{"compound": "hexagonal CuO", "space_group": "P6_3mc", "method": "DFT (PBE)", "frequency of the lowest Γ-point optical mode (negative values denote imaginary frequencies) [cm⁻¹]": 72.30}
{"compound": "rhombohedral Bi2Te3", "space_group": "R-3m", "system": "-1% biaxial strain in the (0001) plane", "method": "r2SCAN+rVV10", "atomic volume [Å³/atom]": 34.8, "experiment": "unstrained Bi2Te3 (R-3m): volume 33.95 Å³/atom (diffraction)"}